PET-OMat-S (machine-learned potential) run on wurtzite magnesium selenide (P6_3mc, #186) finished: volume = 27.0 Å^3/atom
PBEsol run on NbWCo4 (F-43m, #216) (remark: doubtful) finished: maximum spin magnetic moment on a single atom = 0.000 Bohr magnetons, spin polarisation near the Fermi level = -10.58 %
PET-OMat-S (machine-learned potential) run on Co2Cu2AlGaAs2 (Pm, #6), biaxial ε∥ = +2.4%, (100) plane finished: volume = 14.3 Å^3/atom
PBE run on GeBiInTe4, two-dimensional crystal, +1.2% uniaxial strain along the shortest lattice vector finished: calculated Eg = 0.00 eV
PET-OMAD-S (machine-learned potential) run on BaCaMg4As4 (P2/m) (remark: without LO-TO splitting) finished: highest phonon wavenumber at q = 0 (without LO–TO splitting) = 297 cm⁻¹
PET-OMat-S (machine-learned potential) run on Zn2SSe (P3m1, #156), biaxial ε∥ = +3%, (0001) plane finished: energy difference ΔE with respect to the unstrained lattice = 14.94 meV atom⁻¹, ⟨σ∥⟩ (tension positive) = 3.459 GPa
LDA run on Nb4AsP3 (Cm, #8), biaxial ε∥ = +1%, (001) plane finished: d_max from P to its first coordination shell = 2.542 Å, strain perpendicular to the (001) plane = -0.859 %
PBEsol run on SnC2O6 (C222, #21) finished: hole conductivity effective mass (directional harmonic mean) = 2.344 mₑ
EAM (force field) run on W3Mo2 (Fmmm, #69) finished: volume = 15.8 Å^3/atom
WC run on Pt (platinum) (Fm-3m, #225) finished: volume = 15.2 Å^3/atom [measured: volume = 15.08 Å³/atom (diffraction)]
HSEsol run on BiVSe4 (Cmcm, #63) finished: calculated direct band gap = 0.970 eV
PBE run on BaGa2As2 (P2_1/c, #14), biaxial ε∥ = +2.4%, (001) plane finished: volume = 27.5 Å^3/atom [measured: unstrained BaGa2As2 (P21/c): volume = 25.62 Å³/atom (200 K, diffraction)]
GFN1-xTB (tight binding) run on Al2PAs (R3m), +1% biaxial strain in the (0001) plane finished: energy difference ΔE with respect to the unstrained lattice = 1.894 meV atom⁻¹, ⟨σ∥⟩ (tension positive) = 1.393 GPa
PBE run on KSc2AgSe4 (P2/m, #10) (remark: doubtful: it includes the strain energy of another functional's geometry) finished: E_f = -1.38 eV atom⁻¹
PBEsol run on Ga2Al2GeO8 (C2/m, #12), uniaxial [010] strain of +0.5% finished: hole conductivity effective mass (directional harmonic mean) = 2.803 mₑ, energy difference ΔE with respect to the unstrained lattice = 0.316 meV atom⁻¹, σ (uniaxial, tension positive) = 1.597 GPa
LDA run on MoCu (P-6m2, #187) finished: electronic density of states near the Fermi level (within about 0.2 eV) = 0.707 states/eV per atom, mean carrier speed at the Fermi energy = 5.811 10⁵ m/s